[rev-vdW-DF2] NbSe2 (P63/mmc), -2% biaxial strain in the (0001) plane: electronic density of states near the Fermi level (within about 0.4 eV) = 0.599 states/eV per atom, strain energy per atom = 10.23 meV per atom, mean in-plane stress σ_∥ (positive = tensile) = -3.873 GPa
[GW (G0W0 from PBE)] Al2GaP3 (P3m1, #156), uniaxial strain ∥ [0001]: -0.8%: calculated electronic band gap = 2.21 eV
[rev-vdW-DF2] GeSb4Se7 (P-3m1): formation energy per atom = -0.27 eV per atom
[r²SCAN+D3(BJ)] V5S4Se6 (P3m1, #156): electronic density of states near the Fermi level (within about 0.4 eV) = 0.639 states/eV per atom
[PET-OMAD-S (machine-learned potential)] SnNiAu (P-62m, #189), biaxial ε_∥ = +0.8%, (11-20) plane: cell volume per atom = 16.5 Å3/atom
[HSE] τ-AlMn: calculated electronic band gap = 0.00 eV
[SG4] Ca3Nb2O8 (R-3m) (remark: doubtful): reciprocal of the direction-averaged inverse hole effective mass = 1.876 m_e
[HSE] Mn2SiGe (P21, #4), biaxial ε_∥ = +1.6%, (001) plane: electronic density of states near the Fermi level (within about 0.2 eV) = 0.307 states/eV per atom, spin polarization near E_F = -18.12 %, largest local spin magnetic moment μ_spin = 2.892 μB
[r²SCAN] AlTi2C MAX phase, -3% uniaxial deformation along [1-100], cell otherwise fixed: average nearest-neighbor distance ⟨d_NN⟩ = 2.266 Å, shortest bond length from C to its first coordination sphere = 2.068 Å, longest C bond length in the first coordination shell = 2.095 Å
[r²SCAN+D3(BJ)] Sn3S3Se2Te (P3m1, #156): calculated electronic band gap = 0.00 eV
[r²SCAN+rVV10] Ni9ZnSb2 (I4/mmm), I4/mmm order with 56% unlike pairs (remark: doubtful: it includes the strain energy of another functional's geometry): formation energy per atom = -0.13 eV per atom
[PET-MAD-S 1.6 (machine-learned potential)] CrLiKO4 (I-4, #82) (remark: without LO-TO splitting): top zone-centre optical mode = 915 1/cm
[DFT-LDA] NiPt5Fe4 (P4/mmm, #123), P = 1.5 GPa: electronic density of states near the Fermi level (within about 0.2 eV) = 1.012 states/eV per atom, spin polarization near E_F = -20.20 %, largest local spin magnetic moment μ_spin = 2.841 μB
[GGA-PBEsol] SnSe (I4/m, #87): reciprocal of the direction-averaged inverse hole effective mass = 0.267 m_e [measured: SnSe (orthorhombic Pnma (layered, black-phosphorus-like)): hole mass = 0.2 m_e (Shubnikov-de Haas oscillations)]
[r²SCAN] Mo2SnC (R3m): cell volume per atom = 14.7 Å3/atom
[r²SCAN] Ti3Sr2BaO9 (P4/mmm, #123), +1% (100) biaxial strain, out-of-plane dimension fixed: strain energy per atom = 2.906 meV per atom, mean in-plane stress σ_∥ (positive = tensile) = 4.189 GPa
[TM] Mg2Pt9Ir (P4/mmm): electronic density of states near the Fermi level (within about 0.4 eV) = 0.951 states/eV per atom
[PBEsol+SOC] NbCsCl3 (P63/mmc, #194) (remark: doubtful: a missing or small moment may come from starting with too little spin, or none): electronic density of states near the Fermi level (within about 0.2 eV) = 0.385 states/eV per atom
[r²SCAN] OsCdBa2O6 (Fm-3m, #225): incompressibility = 134 GPa
[HSE] GaSiSbN4 (R3): effective mass of electrons = 0.35 m_e
[r²SCAN] NbRb2Cl6 (Fm-3m, #225): formation energy per atom = -1.89 eV per atom [measured: formation enthalpy = -1619 kJ/mol]
[SevenNet-l3i5 (machine-learned potential)] Cd2Ge2PBi2As (P1, #1), P1-type order, 50% pairs of dissimilar atoms: formation energy per atom = 0.05 eV per atom
[r²SCAN+SOC] WSbS5 (C2/c, #15) (remark: doubtful: it includes the strain energy of another functional's geometry): formation energy per atom = -0.19 eV per atom
[GGA-PBEsol] Pd8Ag (I4/mmm), +1.2% biaxial strain in the (001) plane: electronic density of states near the Fermi level (within about 0.2 eV) = 1.825 states/eV per atom, strain energy per atom = 1.930 meV per atom, mean in-plane stress σ_∥ (positive = tensile) = 1.548 GPa